We ran GGA-PBEsol on PbCdH4 (space group P4/mmm) and found that its calculated band gap is 0.00 eV.
When ScRuCd2 (space group Fm-3m) (on the lattice of ScRuGa2) is calculated with revPBE, the density of states within about 0.2 eV of the Fermi level is 1.052 states/eV per atom and the mean Fermi velocity is 3.352 10⁵ m/s.
We ran PBE0@PBE on Pb4Cd4S7Se (space group Cm) and found that its calculated smallest direct gap is 2.972 eV.
We ran DFT-LDA on Sc2AlBiO6 (space group R3) and found that its volume is 11.2 Å³/atom.
When NaCu3O2 (space group R-3m) (at 5 GPa) is calculated with GGA-PBEsol, the lowest optical phonon at the zone centre (negative if imaginary) is 60.42 cm⁻¹ and the mean electronic relative permittivity is 6.252.
When Ge2InSbTe5 (space group P3m1) is calculated with GGA-PBE, the calculated band gap is 0.00 eV.
When HfWO5 (space group I4mm) (at 3 GPa) is calculated with GGA-PBE, the volume is 19.2 Å³/atom.
We ran HSE06@PBE on GaAlAsSb (space group R3m) (+1.5% shear strain between [1-100] and [11-20]) and found that its calculated smallest direct gap is 0.985 eV.
We ran rSCAN on Ga3PAs2 (space group P3m1) and found that its volume is 21.9 Å³/atom.
When SnGeO4 (space group P2_1/c) is calculated with HSEsol, the calculated band gap is 2.37 eV.
When 2H β-GaSe (+2.4% biaxial strain in the (0001) plane) is calculated with DFT-LDA (remark: without LO-TO splitting), the highest zone-center phonon is 307 cm-1. Experiment gives unstrained GaSe (hexagonal layered (beta), P63/mmc) a highest zone-centre phonon of 306.4 cm⁻¹ (single crystal, Raman scattering).
We ran GGA-PBEsol on In4PAs2Sb (space group Pmm2) and found that its lowest optical phonon at the zone centre (negative if imaginary) is 38.24 cm⁻¹.
When Pb2HfTiO6 (space group Pmm2) (-0.5% biaxial strain in the (001) plane) is calculated with GGA-PBE, the volume is 13.8 Å³/atom.
We ran GGA-PBE on Co2PtPd (space group Pmmm) (no spin) and found that its lattice constant a is 2.674 Å, its lattice constant b is 3.622 Å, its lattice constant c is 5.358 Å, its density is 13.42 g/cm³ and its mean distance to the nearest neighbour is 2.610 Å.
We ran r²SCAN on rock-salt MgSe (space group Fm-3m) and found that its bulk modulus is 67 GPa. As measured, it has a bulk modulus of 62.8 GPa (powder, energy-dispersive X-ray diffraction under pressure).
We ran GLLB-SC on ZnSnO2 (space group P4mm) (at 3 GPa) (remark: doubtful) and found that its hole mass (harmonic mean over directions) is 0.696 m_e.
We ran GGA-PBE on HfCrC (space group Pnma) and found that its density is 10.04 g/cm³, its mean distance to the nearest neighbour is 2.068 Å, its lattice constant a is 9.438 Å, its lattice constant b is 3.086 Å, its lattice constant c is 5.507 Å and its mean distance from the Cr site to its 3 nearest neighbours is 1.967 Å.
When CdSnGe2O7 (space group C2) (-1% uniaxial strain along [100]) is calculated with DFT-LDA, the calculated band gap is 1.82 eV.
When CuAu-I ordered InGaAs2 (space group P-4m2) (+0.75% biaxial strain in the (001) plane) is calculated with GGA-PBE, the energy relative to the unstrained cell is 0.685 meV/atom and the mean in-plane stress, positive in tension is 0.615 GPa.
We ran DFT-LDA on a 2D slab of TlI (remark: without LO-TO splitting) and found that its highest zone-center phonon is 93 cm-1.
We ran r²SCAN on Pb3Ti2SnO9 (space group P4/mmm) (at 6 GPa) and found that its volume is 12.3 Å³/atom.
We ran rev-vdW-DF2 on TaNBr (space group R3m) (at 1 GPa) and found that its volume is 15.9 Å³/atom.
We ran GGA-PBE on W3MoSe6Te2 (space group Pm) (-2.4% biaxial strain in the (001) plane) (remark: doubtful) and found that its electron effective mass is 0.40 m_e.
We ran GGA-PBE on Mg5CuO6 (space group C2/m) and found that its largest spin moment on one atom is 0.595 μB.